Calculated properties

## LaPt3Zn2 [#191]
SevenNet-0 (machine-learned potential) results
isotropic shear modulus μ (Hill approximation): 36.32 GPa
E_VRH: 101.0 GPa
elastic stiffness constant C11: 209.0 GPa
elastic stiffness constant C12: 134.4 GPa
elastic stiffness constant C13: 117.1 GPa
elastic stiffness constant C33: 225.0 GPa

## Ti2Ru2NiCuAl2 [#115]
DFT-r2SCAN results
phonon contribution to the basal-plane electrical resistivity at 300 K: 22.79 μΩ cm
phonon contribution to the c-axis resistivity at 300 K: 20.93 μΩ cm
electron-phonon coupling constant λ: 0.340
electron mean free path at 300 K: 4.690 nm

## La3Y3Zn3AlTl2 [Imm2]
vdW-DF results
heat of formation: -0.35 eV/atom

## Cd2Zr3O8 [#12], -0.8% [001] uniaxial strain
DFT-r2SCAN results
E_strain: 0.476 meV per atom
stress along the uniaxial loading direction (positive for tension): -1.339 GPa

## NiInSn [#46]
DFT-r2SCAN results
N(E) within ~0.4 eV of E_F: 0.415 states/eV per atom
Γ-point frequency of the computational cell's topmost phonon branch: 200.3 cm^-1

## Sr2PbO4 [#11]
revPBE0 results
theoretical direct band gap: 3.974 eV
observed: Sr2PbO4 (Pbam): optical gap = 1.75 eV (roughly, at room temperature, by diffuse reflectance, on a powder)

## Ba3MoO6 [#12], +1.5% equibiaxial strain in (001)
DFT-r2SCAN results
static dielectric constant: 45.5

## D022 NbPd3 [I4/mmm], -0.5% biaxial strain in the (110) plane
PET-OMat-S (machine-learned potential) results
E_strain: 0.790 meV per atom
half-trace of the in-plane stress tensor (compression negative): -1.669 GPa

## Al5PAs4 [I-4m2]
DFT-PBEsol results
elastic stiffness constant C13: 56.63 GPa
elastic stiffness constant C33: 111.0 GPa
elastic stiffness constant C44: 52.79 GPa
VRH Poisson's ratio: 0.270
hardness (Vickers, empirical estimate): 6.155 GPa
polycrystalline longitudinal sound velocity: 6.115 km/s

## ordered VMo0.5W0.5 [#47]
SevenNet-0 (machine-learned potential) results
Γ-point frequency of the computational cell's topmost phonon branch: 215.5 cm^-1

## MgCd2S3 [P-3m1], +4.5% biaxial strain in the (0001) plane
r2SCAN+D3(BJ) results
theoretical direct band gap: 1.934 eV

## TaNbMo8 [Cmmm], +2% biaxial strain in the (001) plane
BEEF-vdW results
half-trace of the in-plane stress tensor (compression negative): 6.771 GPa

## Ni5In [#12]
mBEEF results
magnetic moment per atom: 0.47 Bohr magnetons per atom

## Al2BAs3 [#156], +0.5% [0001] uniaxial strain
DFT-r2SCAN results
min. optical phonon freq. at Γ (imag. as negative): 70.89 cm^-1
average lattice thermal conductivity at 300 K: 35.42 W/(m·K)
κ_lat ⊥ c at 300 K: 37.55 W/(m·K)
lattice contribution to the c-axis thermal conductivity at 300 K: 31.16 W/(m·K)
directionally averaged lattice thermal conductivity at 300 K without isotope scattering: 35.60 W/(m·K)

## ordered BaGa0.5Al0.5 [#160]
rVV10 results
remark: without LO-TO splitting
maximum zone-center phonon frequency (no LO-TO splitting): 276 cm^-1

## epsilon-Fe2N-type V2C
DFT-r2SCAN results
remark: without LO-TO splitting
maximum zone-center phonon frequency (no LO-TO splitting): 716 cm^-1

## CoPt3 [#221], [110]–[001] shear strain: +3.6%
PET-OMat-S (machine-learned potential) results
remark: without LO-TO splitting
maximum zone-center phonon frequency (no LO-TO splitting): 195 cm^-1

## AlPS3Se [P1]
DFT-r2SCAN results
volume per atom: 23.8 A^3/atom

## InB3SbAs3 [Pm]
DFT (LDA) results
remark: doubtful: it includes the strain energy of another functional's geometry
heat of formation: 0.24 eV/atom

## ordered PbS0.25Se0.5Te0.25 [#160]
r2SCANh results
theoretical direct band gap: 1.866 eV

## Sn4TiS4Se6 [P3m1]
rVV10 results
remark: doubtful: the gap is so narrow that the bands may be inverted
direction-averaged hole mass m_h (harmonic mean): 0.903 m0

## half-Heusler TiCoSb, +0.8% equibiaxial strain in (001)
PBE0 results
theoretical energy gap: 2.13 eV

## VCoGa2 [#123]
DFT-HSE06 results
heat of formation: -0.15 eV/atom

## Rb3BrI2 [P-3m1], on the lattice of K3BrI2
DFT-HSE06 results
theoretical energy gap: 5.05 eV

## BiCrF6 [#148]
DFT-PBEsol results
remark: without LO-TO splitting
maximum zone-center phonon frequency (no LO-TO splitting): 569 cm^-1

## Cu2CdSnS2Se2 [#42]
WC results
remark: doubtful: it includes the strain energy of another functional's geometry
heat of formation: -0.35 eV/atom

## NiZnAl4 [#141]
HISS results
N(E) within ~0.4 eV of E_F: 0.245 states/eV per atom

## ordered Ge0.75Si0.25 [#51], -1.5% equibiaxial strain in (010)
DFT-PBEsol results
remark: doubtful: the gap is so narrow that the bands may be crossed or inverted
theoretical direct band gap: 0.257 eV

## Ga2S3 [#60]
DFT-HSE06 results
cell length a: 9.071 angstrom
unit cell dimension b: 6.128 angstrom
cell length c: 6.337 angstrom
mass density: 4.443 g/cm³
mean nearest-neighbour (NN) spacing: 2.389 angstrom
observed: Ga2S3 (Cc): density = 3.75 g/cm³

## ordered Si0.5Ge0.1Sn0.4 [#160], P = 1 GPa
DFT-r2SCAN results
remark: without LO-TO splitting
maximum zone-center phonon frequency (no LO-TO splitting): 464 cm^-1

## ordered Ba0.5Sr0.5AlGaO4 [#147]
MACE-MPA-0 (machine-learned potential) results
elastic-constant Debye temperature T_D: 419.6 K

## Nb3NiMo4 [#123]
DFT-PBEsol results
min. optical phonon freq. at Γ (imag. as negative): 65.58 cm^-1